PBE+D3(BJ) gives LiIn2 (P-3m1) a volume of 21.9 Å³/atom.
DFT (PBEsol) predicts that BAl3Sb2As2 (Amm2) has a shear modulus (Hill average) of 37.50 GPa, a Young's modulus (Hill average) of 94.93 GPa, a Poisson's ratio (Hill average) of 0.266, a Vickers hardness (empirical estimate) of 5.663 GPa, a longitudinal speed of sound in a polycrystal of 5.208 km/s and a transverse speed of sound in a polycrystal of 2.942 km/s.
r2SCAN meta-GGA predicts that a free-standing 2D crystal of Al2Te3 (aluminum telluride) has an electron affinity of 5.53 eV.
WC gives RuIr2Co (C2/m) (-0.8% biaxial strain in the (001) plane) a density of states within about 0.2 eV of the Fermi level of 1.168 states/eV per atom, a mean Fermi velocity of 4.174 10⁵ m/s, a spin polarisation near the Fermi level of -4.33 % and a largest spin moment on one atom of 1.092 μB.
DFT (PBEsol) predicts that ZrTaNbVC4 (R3m) (remark: without LO-TO splitting) has a highest zone-center phonon of 687 cm-1.
DFT (PBE) gives AgCuCl2 (R-3m) (remark: doubtful: it includes the strain energy of another functional's geometry) a formation energy of -0.32 eV/atom.
DFT (PBEsol) predicts that InGeSbTe4 (I-4m2) (at 6 GPa) has a density of states within about 0.2 eV of the Fermi level of 0.350 states/eV per atom.
PBE+U gives AgNiGe2O6 (C2/c) a volume of 12.3 Å³/atom.
r2SCAN meta-GGA gives GdY (R-3m) (remark: not the ground state) a magnetic moment of 4.43 μB/atom.
MACE-MPA-0 (machine-learned potential) predicts that FeAl (iron monoaluminide) (Pm-3m) (+2% uniaxial strain along [001], other dimensions held) has a lowest optical phonon at the zone centre (negative if imaginary) of 274.6 cm⁻¹.
SevenNet-0 (machine-learned potential) predicts that ZrNb3O8 (P2/m) has a formation energy of -2.64 eV/atom.
DFT (PBEsol) gives Hf5ZrN6 (P4/mmm) a density of states within about 0.4 eV of the Fermi level of 0.298 states/eV per atom.
PET-MAD-S 1.6 (machine-learned potential) predicts that Cu4ClI3 (Cm) (remark: without LO-TO splitting) has a highest zone-center phonon of 207 cm-1.
DFT (PBEsol) gives AgCrSe2 (silver chromium diselenide) (R3m) (spins ferromagnetic) a magnetic moment of 0.75 μB/atom. As measured, AgCrSe2 (hexagonal delafossite-type, polar R3m) has a saturation moment per atom of 0.7 μB (single crystal, in a saturating field, pulsed-field magnetization).
HSE06 hybrid DFT predicts that YLuO3 (P3m1) (+3.6% biaxial strain in the (0001) plane, other dimensions held) has a theoretical smallest direct gap of 5.334 eV.
HSE06 hybrid DFT predicts that Cd2P2O7 (cadmium pyrophosphate) (C2/m) (on the lattice of Cd2V2O7) has a theoretical band gap of 3.84 eV.